* C₄H₅N₃O₂ (P1, #1), uniaxial strain ε = +2% along [010]: HSE06+D3 lattice constant a 3.964 Å, unit-cell parameter b 5.804 Å, lattice parameter c 6.119 Å, density 1.555 g/cm³, ⟨dNN⟩ 1.169 Å, shortest bond length from C to its first coordination sphere 1.079 Å [experimental value: C4H5N3O2 (P1): a = 3.898, b = 5.723, c = 6.267 Å (single crystal, 104.8 K, single-crystal X-ray diffraction, on the paper's own axes)]
* C2H6Hg2O6S2 (C2/c), at 6 GPa: HSE06+D3 lattice constant a 14.12 Å, unit-cell parameter b 7.838 Å, lattice parameter c 8.479 Å, density 5.209 g/cm³, ⟨dNN⟩ 1.379 Å
* Hf₄MgN₅ (I4/m, #87), uniaxial strain ε = -0.75% along [001]: DFT (r2SCAN) lattice constant a 7.101 Å, lattice parameter c 4.436 Å, density 12.00 g/cm³, ⟨dNN⟩ 2.219 Å, shortest bond length from Mg to its first coordination sphere 2.218 Å, longest Mg bond length in the first coordination shell 2.225 Å
* GeSc4Se7 (P-3m1), +1.5% uniaxial strain along [11-20]: r²SCAN+rVV10 lattice constant a 3.885 Å, lattice parameter c 21.97 Å, density 4.614 g/cm³, ⟨dNN⟩ 2.670 Å, shortest bond length from Se to its first coordination sphere 2.603 Å, longest Se bond length in the first coordination shell 2.883 Å
* GaInTeS (Pm, #6), ordered Pm structure with 100% unlike-atom pairs: HSE06+D3 lattice constant a 6.896 Å, unit-cell parameter b 3.965 Å, lattice parameter c 8.763 Å, density 4.946 g/cm³, ⟨dNN⟩ 2.524 Å
* carbon (C) (R3̄m, #166), uniaxial strain ε = +0.5% along [0001]: r²SCAN+rVV10 lattice constant a 2.455 Å, lattice parameter c 20.60 Å, density 2.225 g/cm³, ⟨dNN⟩ 1.418 Å, shortest bond length from C to its first coordination sphere 1.418 Å, longest C bond length in the first coordination shell 1.418 Å [experimental value: unstrained C (hexagonal (graphite), P63/mmc): density 2.25 g/cm³]
* Ni₂ZrGe (P6₃/mmc, #194), biaxially strained by +1.6% in the (0001) plane: DFT (r2SCAN) lattice constant a 4.094 Å, lattice parameter c 8.012 Å, density 8.032 g/cm³, ⟨dNN⟩ 2.514 Å, shortest bond length from Ni to its first coordination sphere 2.458 Å, longest Ni bond length in the first coordination shell 2.724 Å
* Sn₃TaSSe₇ (P3m1, #156), biaxially strained by -1% in the (0001) plane: r²SCAN+D3(BJ) lattice constant a 3.687 Å, lattice parameter c 24.93 Å, density 6.348 g/cm³, ⟨dNN⟩ 2.647 Å, shortest bond length from Se to its first coordination sphere 2.629 Å, longest Se bond length in the first coordination shell 2.675 Å
* C₆H₁₄N₈NiO₂ (P2₁/c, #14), 4 GPa: r²SCAN+rVV10 lattice constant a 5.097 Å, unit-cell parameter b 6.434 Å, lattice parameter c 13.98 Å, density 2.095 g/cm³, ⟨dNN⟩ 1.165 Å, shortest bond length from H to its first coordination sphere 1.013 Å [experimental value: C6H14N8NiO2 (P21/c): a = 5.438, b = 6.677, c = 15.437 Å (single crystal, 100 K, single-crystal X-ray diffraction, on the paper's own axes)]
* MoPd4 (I4/m): DFT (r2SCAN) lattice constant a 6.215 Å, lattice parameter c 3.849 Å, density 11.65 g/cm³, ⟨dNN⟩ 2.721 Å
* Sn₂IrCa (Cmcm, #63): DFT (r2SCAN) lattice constant a 4.319 Å, unit-cell parameter b 10.88 Å, lattice parameter c 7.602 Å, density 8.735 g/cm³, ⟨dNN⟩ 2.813 Å, shortest bond length from Ir to its first coordination sphere 2.738 Å [experimental value: a = 4.295, b = 10.795, c = 7.586 Å (X-ray diffraction, on the paper's own axes)]
* WVS₃Se (P3m1, #156): rVV10 lattice constant a 3.252 Å, lattice parameter c 24.78 Å, density 6.001 g/cm³, ⟨dNN⟩ 2.435 Å
* ZnNb₄C₂As (P6̄m2, #187): DFT (r2SCAN) lattice constant a 3.251 Å, lattice parameter c 12.63 Å, density 7.697 g/cm³, ⟨dNN⟩ 2.334 Å, shortest bond length from Nb to its first coordination sphere 2.179 Å, longest Nb bond length in the first coordination shell 2.238 Å
* Hg₄MgSTe₄ (Imm2, #44): DFT (r2SCAN) lattice constant a 4.548 Å, unit-cell parameter b 4.571 Å, lattice parameter c 31.59 Å, density 6.925 g/cm³, ⟨dNN⟩ 2.741 Å
* Pt₆MnCr (P4/mmm, #123): DFT (r2SCAN) lattice constant a 3.909 Å, lattice parameter c 7.800 Å, density 17.80 g/cm³, ⟨dNN⟩ 2.754 Å, shortest bond length from Pt to its first coordination sphere 2.751 Å, longest Pt bond length in the first coordination shell 2.771 Å
* Zn₂AgCu₃Si₂Te₈ (C2, #5), biaxially strained by -0.5% in the (010) plane: DFT (r2SCAN) lattice constant a 8.475 Å, unit-cell parameter b 12.13 Å, lattice parameter c 8.487 Å, density 5.731 g/cm³, ⟨dNN⟩ 2.573 Å, shortest bond length from Cu to its first coordination sphere 2.540 Å
* Mo2Pt3 (P3m1), at 12 GPa: DFT (r2SCAN) lattice constant a 2.752 Å, lattice parameter c 22.57 Å, density 17.43 g/cm³, ⟨dNN⟩ 2.696 Å
* chalcopyrite copper aluminum sulfide, biaxially strained by +0.5% in the (001) plane: hybrid DFT (HSE06) lattice constant a 5.358 Å, lattice parameter c 10.39 Å, density 3.443 g/cm³, ⟨dNN⟩ 2.279 Å, shortest bond length from Cu to its first coordination sphere 2.335 Å, longest Cu bond length in the first coordination shell 2.335 Å [experimental value: unstrained CuAlS2 (I-42d): a = 5.323 Å, density 3.45 g/cm³]
* Sr2OTe (P4/nmm): DFT (r2SCAN) lattice constant a 4.790 Å, lattice parameter c 9.544 Å, density 4.835 g/cm³, ⟨dNN⟩ 2.662 Å
* Si6C5Sn (P3m1): r²SCAN+rVV10 lattice constant a 2.937 Å, lattice parameter c 20.39 Å, density 3.785 g/cm³, ⟨dNN⟩ 1.917 Å, shortest bond length from Sn to its first coordination sphere 2.699 Å, longest Sn bond length in the first coordination shell 2.937 Å
* C₃₄H₂₈N₄ (C2/m, #12), 1.5 GPa: r²SCAN+D3(BJ) lattice constant a 18.69 Å, unit-cell parameter b 6.351 Å, lattice parameter c 12.17 Å, density 1.416 g/cm³, ⟨dNN⟩ 1.163 Å, shortest bond length from N to its first coordination sphere 1.153 Å [experimental value: C34H28N4 (C2/m): b = 6.837 Å (single crystal, 296 K, single-crystal X-ray diffraction, on the paper's own axes)]
* Ir₃MoZr₄ (I4/mmm, #139): DFT (r2SCAN) lattice constant a 4.696 Å, lattice parameter c 12.96 Å, density 12.06 g/cm³, ⟨dNN⟩ 2.851 Å
* Al₂YLaO₆ (P3̄m1, #164): DFT (r2SCAN) lattice constant a 3.578 Å, lattice parameter c 11.37 Å, density 4.979 g/cm³, ⟨dNN⟩ 1.944 Å
* ZrHfBa₂F₁₂ (C222, #21), biaxially strained by +1% in the (100) plane: hybrid DFT (HSE06) lattice constant a 7.595 Å, unit-cell parameter b 11.48 Å, lattice parameter c 5.591 Å, density 5.261 g/cm³, ⟨dNN⟩ 2.153 Å, shortest bond length from Zr to its first coordination sphere 2.040 Å